Calculated properties

r²SCAN+rVV10 gives trigonal Al6 C9 Sb2 Tl1 Zr6 (P-3m1, No. 164) an average volume per atom of 15 Å³/atom.

DFT-r2SCAN gives cubic C1 Sc1 Zr1 (F-43m, No. 216) an average volume per atom of 17 Å³/atom.

DFT-r2SCAN gives orthorhombic Ga1 Ge2 Ni6 Sb1 (Pmc2₁, No. 26) an average volume per atom of 13 Å³/atom.

DFT-PBEsol predicts that RbTiTe2 (R-3m) has an average volume per atom of 30 Å³/atom.

DFT-HSE06 gives monoclinic Ge7 O16 Po1 (P2, No. 3) an average volume per atom of 16 Å³/atom.

DFT-r2SCAN gives trigonal Al3 Ni1 Pt2 (P-3m1, No. 164) an average volume per atom of 14 Å³/atom.

DFT-r2SCAN predicts that rhombohedral Cu1 O6 Sc3 (R-3, No. 148) has an average volume per atom of 11 Å³/atom.

DFT-HSE06 gives orthorhombic Mg1 Rb2 S4 Si1 (Fddd, No. 70) an average volume per atom of 30 Å³/atom.

DFT-r2SCAN gives tetragonal Sb1 Se1 Th1 (P4/nmm, No. 129) an average volume per atom of 27 Å³/atom.

HSEsol predicts that tuite (Ca₃(PO₄)₂) has an average volume per atom of 11 Å³/atom. As measured, Ca3(PO4)2 (R-3m) has a volume of 11.42 Å³/atom (diffraction).

DFT-r2SCAN gives hexagonal N6 V5 (P6₃/mcm, No. 193) an average volume per atom of 9 Å³/atom.

optB86b-vdW gives CuNbS2 (R3m) an average volume per atom of 16 Å³/atom.